Calculations on a (10-10) film of Ca2MgRh3 (about 10 Å thick (on the ordered crystal's own axes)) with PBEsol yield a mean density of states in a window of roughly ±0.2 eV centred on E$_{F}$ of 0.831 states/eV per atom. With PET-OMAD-S (machine-learned potential), we obtain for a neutral missing sulfur atom in MoTaS$_{2}$Se$_{2}$ (No. 187) (24-atom cell, μ$_{i}$ = μ$_{i}$(pure element)) (remark: doubtful: it includes the strain energy of another functional's geometry) a formation energy of 3.19 eV. Calculations on substitutional lithium on the platinum site in MgAgAs-type TiPtGe (1/8 substitution) with r2SCAN yield a unit cell dimension a of 5.927 Å, a ⟨d$_{NN}$⟩ (dopant site, 8-fold coordination) of 2.509 Å and a change in cell volume per atom of -0.995 %. With MS-PBEl, we obtain for ordered BaTe$_{0.25}$Se$_{0.75}$ (No. 229) an average volume per atom of 33.9 Å³ per atom. Calculations on YLuZn$_{2}$P$_{2}$O$_{2}$ (No. 10) with r2SCAN yield a formation energy per atom of -2.08 eV per atom. With vdW-DF2, we obtain for substitutional silver on the mercury site (site 2 of 2) in MgHgZnS$_{3}$ (No. 156) (1/6 substitution) (remark: doubtful) a total spin moment per cell of 0.456 Bohr magnetons and a maximum site-projected spin moment of 0.075 Bohr magnetons. Calculations on a (100) slab of NbNiSi (No. 129) (5.3-Å-thick slab) with r2SCAN yield an E$_{vac}$ − E$_{F}$ of 4.37 eV. Calculations on bismuth dioxide (No. 15) with r2SCAN+D3(BJ)+SOC yield a calculated widest gap in the density of states around E$_{F}$ of 1.663 eV and a calculated energy gap between occupied and unoccupied states of 1.663 eV. In experiments on it, the band gap is 2.0 eV (powder).